Calculated properties

rhombohedral In5NP2As2 [R3m, no. 160] (at p = 2 GPa) was studied in HSEsol, where its volume per atom equals 23.3 A^3/atom. tetragonal Ga4SiO4 [I-4, no. 82] was studied in r²SCAN, where its volume per atom equals 15.5 A^3/atom. Within PBEsol, AuSn [I4/mmm] is found to have a volume per atom of 22.7 A^3/atom. Experiment gives AuSn (P63/mmc) a volume of 22.35 Å³/atom (diffraction). tetragonal In2GeS [I-42d, no. 122] was studied in MACE-MPA-0 (machine-learned potential), where its volume per atom equals 28.4 A^3/atom. tetragonal Ag3Pt [P4/mmm, no. 123] was studied in EAM (force field), where its volume per atom equals 16.1 A^3/atom. Within PBEsol, tetragonal TiKF2BrCl [I4/mmm, no. 139] is found to have a volume per atom of 21.6 A^3/atom. Within r2SCAN+D3(BJ)-ATM, rhombohedral CsIO3 [R3m, no. 160] is found to have a volume per atom of 20.2 A^3/atom. Measurements on CsIO3 (R3m) find a volume of 20.37 Å³/atom (296 K, diffraction). trigonal SnGe2Si5 [P3m1, no. 156] was studied in HSE06, where its volume per atom equals 22.3 A^3/atom. trigonal Zn2CdSrSi2 [P-3m1, no. 164] was studied in PET-OMat-S (machine-learned potential), where its volume per atom equals 20.9 A^3/atom. Within PBEsol, monoclinic Pt2Cl5F3 [Cm, no. 8] is found to have a volume per atom of 19.0 A^3/atom. Within PBEsol, YIr2GeP [I4mm] is found to have a volume per atom of 16.3 A^3/atom. cubic Cu3Li [Pm-3m, no. 221] was studied in HSE06, where its volume per atom equals 12.2 A^3/atom. trigonal Pt3SnZrSe10 [P3m1, no. 156] was studied in r2SCAN+D3(BJ), where its volume per atom equals 22.8 A^3/atom. SrMgAg5 [I-4m2] was studied in PBEsol, where its volume per atom equals 20.0 A^3/atom. Within Stillinger-Weber (force field), orthorhombic HgZn2CdSTe3 [Amm2, no. 38] is found to have a volume per atom of 28.5 A^3/atom. Within PET-MAD-S 1.6 (machine-learned potential), Pd4CuAl3 [P4/mmm] is found to have a volume per atom of 13.9 A^3/atom.